## nitratine (sodium nitrate) (R-3c), (0001) in-plane biaxial strain of -3%
PBE results
average volume per atom: 12.8 Å^3/atom
measured: unstrained NaNO3 (R-3c): volume 12.28 Å³/atom (diffraction)

## tetragonal sodium niobate (P4/mbm)
PET-OMAD-S+D3(BJ) (machine-learned potential) results
average volume per atom: 11.6 Å^3/atom
measured: NaNbO3 (Pbcm): volume 11.92 Å³/atom (diffraction)

## trigonal WSSe (P-3m1), uniaxial [1-100] strain of -2.4%
PET-MAD-S 1.6+D3(BJ) (machine-learned potential) results
average volume per atom: 19.0 Å^3/atom

## orthorhombic TiGeO<sub>4</sub> (Cmmm)
PBE results
average volume per atom: 10.3 Å^3/atom